Simulation summary

chalcopyrite CuInSe2 (I-42d), +1% biaxial strain in the (001) plane
functional: PET-OMat-S (machine-learned potential)
mean atomic volume: 25.5 Å³/atom
observed: unstrained CuInSe2 (I-42d): volume = 24.29 Å³/atom (diffraction)

ZnMg<sub>2</sub>STe<sub>2</sub> (P3m1)
functional: MACE-MPA-0 (machine-learned potential)
mean atomic volume: 29.8 Å³/atom

SnGeSe2 (P4/mmm)
functional: DFT (PBEsol)
mean atomic volume: 23.9 Å³/atom

Na<sub>2</sub>Cl<sub>3</sub> (R-3c)
functional: PET-OMAD-S (machine-learned potential)
mean atomic volume: 24.0 Å³/atom

VCu<sub>3</sub>Se<sub>2</sub>S<sub>2</sub> (Cmm2), ε<sub>biax</sub> = -1.2% in the (010) plane
functional: DFT (PBE)
mean atomic volume: 20.9 Å³/atom

Nb2Ti3N5 (I4/mmm), +1% uniaxial strain along [100]
functional: DFT-LDA
mean atomic volume: 9.8 Å³/atom

ordered Hf<sub>0.5</sub>Zr<sub>0.5</sub>GeO<sub>4</sub> (I-4m2)
functional: DFT (PBEsol)
mean atomic volume: 11.6 Å³/atom

In2PAs (R3m), -1.2% biaxial strain in the (0001) plane
functional: DFT (PBE)
mean atomic volume: 27.5 Å³/atom